{"formula": "SiS2", "sg": "P6322", "xc": "r2SCAN+D4", "computed smallest direct gap [eV]": 2.159}
{"formula": "Ti6C3N2", "sg": "C2/m", "xc": "SevenNet-l3i5 (machine-learned potential)", "volume [Å³ per atom]": 10.9}
{"formula": "BaLaNiSbO6", "sg": "Cm", "case": "at 8 GPa", "xc": "HSE06", "net moment [μB per atom]": 0.20}
{"formula": "PbZn2O3", "sg": "Immm", "case": "at 10 GPa", "xc": "r2SCAN", "hole mass (harmonic mean over directions) [m_e]": 0.791}
{"formula": "Ag3PO4", "sg": "P-43n", "case": "+1.6% axial strain in the [001] direction", "xc": "sX-LDA", "computed band gap [eV]": 1.84}
{"formula": "Li2GeO3", "sg": "Cc", "xc": "r2SCAN0", "computed smallest direct gap [eV]": 6.507, "lab value": "Li2GeO3 (Cmc21): optical gap = 6.0 eV"}
{"formula": "ZrAs2O6F2", "sg": "P-3m1", "case": "uniaxial ε_[0001] = +2.4%, ε⊥ = 0", "xc": "evGW0@r2SCAN", "computed smallest direct gap [eV]": 7.354}
{"formula": "Hf4TiBN4", "sg": "I4/m", "xc": "vdW-DF2", "volume [Å³ per atom]": 12.5}
{"formula": "Ag4In3", "sg": "I4/mmm", "xc": "SOGGA11", "volume [Å³ per atom]": 21.6}
{"formula": "BeMnS2", "sg": "I-42d", "xc": "PBEsol+SOC", "computed smallest direct gap [eV]": 1.874}
{"formula": "Ti2PdNi3Al2", "sg": "P3m1", "case": "+2% uniaxial strain along [1-100]", "xc": "HSE06", "computed band gap [eV]": 0.00}
{"formula": "CaIn2Pb", "sg": "P4/mmm", "xc": "WC", "bulk modulus [GPa]": 42}
{"formula": "Na2AlH5", "sg": "P4/mmm", "xc": "r2SCAN", "mean electron mass [electron masses]": 0.45}
{"formula": "beta-KrF2", "sg": "P42/mnm", "xc": "r2SCAN+rVV10", "volume [Å³ per atom]": 19.2}
{"formula": "VRu3", "sg": "P63/mmc", "xc": "WC", "density of states within about 0.2 eV of the Fermi level [states/eV per atom]": 1.368}
{"formula": "Zr2RuGe2", "sg": "P4/mbm", "xc": "r2SCAN", "density [g/cm³]": 8.151, "mean distance to the nearest neighbour [Å]": 2.590, "lattice constant a [Å]": 6.474, "lattice constant c [Å]": 4.168, "mean distance from the Zr site to its 15 nearest neighbours [Å]": 3.097}
{"formula": "Mg2HgBN3", "sg": "I4/mmm", "xc": "PBEsol", "bulk modulus [GPa]": 116}
{"formula": "CeNiSi", "sg": "I41md", "xc": "MACE-MPA-0 (machine-learned potential)", "elastic constant C44 [GPa]": 17.29, "Poisson's ratio (Hill average)": 0.389, "longitudinal speed of sound in a polycrystal [km/s]": 4.435, "transverse speed of sound in a polycrystal [km/s]": 1.891, "elastic Debye temperature [K]": 238.3}
{"formula": "ZrPd2Cu", "sg": "I4/mmm", "case": "under biaxial strain of -4.5% in the (110) plane", "xc": "EAM (force field)", "remark": "doubtful: it relaxed to a cell whose proportions differ from the given one's by over 8%", "energy relative to the unstrained cell [meV/atom]": 50.88, "mean in-plane stress, positive in tension [GPa]": -11.02}
{"formula": "Ti4CdC3", "sg": "P63/mmc", "xc": "PET-OMAD-S (machine-learned potential)", "shear modulus (Hill average) [GPa]": 85.61, "Young's modulus (Hill average) [GPa]": 214.7, "elastic constant C11 [GPa]": 307.0, "elastic constant C12 [GPa]": 92.39, "elastic constant C13 [GPa]": 71.11, "elastic constant C33 [GPa]": 239.5}
{"formula": "Ge2Se5", "sg": "C2/m", "xc": "BLYP", "computed band gap [eV]": 0.95}
{"formula": "C5H8NO3PSe", "sg": "P21/c", "xc": "rVV10", "computed band gap [eV]": 1.89}
{"formula": "RaAgSCl", "sg": "P4/nmm", "xc": "PBEsol", "volume [Å³ per atom]": 25.4}
{"formula": "CoNi2In3", "sg": "P-3m1", "xc": "LDA", "remark": "doubtful: it includes the strain energy of another functional's geometry", "energy of formation [eV per atom]": -0.01}